Simulation summary

PBE gives a 2D sheet of molybdenum dioxide an electron affinity of 5.70 eV. LDA gives the barium lead tin oxide BaPbSn2O6 (#107) a mean electron effective mass of 0.21 m_e. PBEsol predicts that ordered In0.5Al0.5P (#156) (using the InAlAs2 cell parameters) has a calculated band gap of 0.93 eV. In the lab, In0.5Al0.5P (alloy, F-43m) shows a smallest direct gap of 2.69 eV (film, 5 K). PET-OMat-S (machine-learned potential) predicts that the Mn-Hg compound MnHg3 (#123) has a volume of 21.4 Å³/atom. rev-vdW-DF2 predicts that the hafnium platinum selenide HfPtSe4 (#10) (remark: doubtful: it includes the strain energy of another functional's geometry) has a formation energy of -0.77 eV/atom. revPBE+D3(BJ) predicts that the sodium silver oxide NaAgO (#216) has a calculated band gap of 0.00 eV. optB88-vdW predicts that ZnPbO2 (P4mm) (-1% uniaxial strain along [100]) has an energy relative to the unstrained cell of -0.136 meV/atom and a uniaxial stress, positive in tension of 0.177 GPa. MACE-MPA-0 (machine-learned potential) gives Be3CdS2Se2 (#156) (under 8 GPa) a shear modulus (Hill average) of 27.89 GPa, a Young's modulus (Hill average) of 76.70 GPa, an elastic constant C11 of 132.9 GPa, an elastic constant C12 of 67.20 GPa, an elastic constant C13 of 81.81 GPa and an elastic constant C33 of 233.9 GPa. CHGNet 0.3.0+D3(BJ) (machine-learned potential) gives cubic rubidium manganese fluoride (+0.8% isotropic strain within the (001) plane) a volume of 15.8 Å³/atom. r2SCAN predicts that potassium hexafluoroiridate(IV) (#164) has a net magnetic moment of 0.11 μB/atom. PET-OMat-S+D3(BJ) (machine-learned potential) gives Zr3Si3N8 (R3) a shear modulus (Hill average) of 75.28 GPa, a Young's modulus (Hill average) of 194.4 GPa, an elastic constant C11 of 239.3 GPa, an elastic constant C12 of 99.03 GPa, an elastic constant C13 of 98.20 GPa and an elastic constant C33 of 343.4 GPa. PBEsol predicts that stannite-type copper zinc germanium selenide (+3% isotropic strain within the (001) plane) has a strain normal to the (001) plane of -3.830 %.